monoclinic MgZnGe<sub>2</sub>O<sub>6</sub> [Cm] by DFT (PBEsol) (remark: doubtful) -> harmonic mean of the directional hole effective masses 1.905 m_0
WMoTe4 [P21/m], +3.6% uniaxial strain along [100], other dimensions held by PBE+D3(BJ) -> calculated E<sub>gap</sub> 0.00 eV
cubic perovskite SrHfO<sub>3</sub>, 2 GPa by DFT (PBE) (remark: doubtful) -> minimum optical phonon frequency ω<sub>min</sub> at the Γ point (imaginary modes negative) 17.93 1/cm
orthorhombic HfNbSi<sub>2</sub> [Immm] by DFT (PBEsol) -> average DOS within approximately ±0.2 eV of the Fermi level 0.401 states/eV per atom, average band velocity magnitude at E<sub>F</sub> 6.305 10⁵ m/s
trigonal InGaSeTe [P-3m1] by PBE+D3(BJ) -> ΔH<sub>f</sub> -0.35 eV atom⁻¹
In5GaP5Sb [P3m1] by DFT (PBEsol) -> volume 25.9 Å³/atom
trigonal TiSi<sub>3</sub>O<sub>8</sub> [P3] by DFT (PBE) -> average ε<sub>∞</sub> 2.402, orientationally averaged refractive index in the long-wavelength limit 1.550, double refraction (n<sub>e</sub> − n<sub>o</sub>) 0.003
AgCuSn [I4/mmm], -1% uniaxial strain along [110] by DFT (PBE) -> volume 19.0 Å³/atom
trigonal MnSnNP [P3m1], +0.5% [1-100] uniaxial strain by DFT (PBEsol) -> volume 16.1 Å³/atom
Ni3Si [Pm-3m], on the lattice of Ni3Ge by r2SCAN meta-GGA -> average band velocity magnitude at E<sub>F</sub> 1.645 10⁵ m/s, highest spin magnetic moment among all atomic sites 0.020 μB
PbGe2C3 [P3m1] by DFT (PBEsol) -> crystal density 7.759 g cm⁻³, average nearest-neighbour interatomic distance 2.006 angstrom, a-axis length 3.386 angstrom, unit cell dimension c 8.374 angstrom, average distance from the Ge site to its 4 nearest neighbors 2.027 angstrom
rhombohedral RbLaO<sub>2</sub> [R-3m] by DFT-LDA -> static ε<sub>r</sub> 17.8
Al3P2As [Imm2] by DFT (PBEsol) -> volume 21.2 Å³/atom
α-quartz SiO2 [P3121], -1.2% biaxial strain in the (0001) plane by PET-OMat-S (machine-learned potential) -> volume 13.0 Å³/atom; vs experimental value: unstrained SiO2 (P3121): volume 12.62 Å³/atom (diffraction)
hexagonal Cd<sub>3</sub>B<sub>2</sub>Pb<sub>3</sub>C<sub>2</sub> [P-6m2], 4 GPa by revPBE -> average DOS within approximately ±0.2 eV of the Fermi level 0.373 states/eV per atom
rhombohedral ordered In<sub>0.5</sub>Ga<sub>0.5</sub>As [R3m], at the lattice parameters of InGaP<sub>2</sub> by MACE-MPA-0 (machine-learned potential) -> minimum optical phonon frequency ω<sub>min</sub> at the Γ point (imaginary modes negative) 39.31 1/cm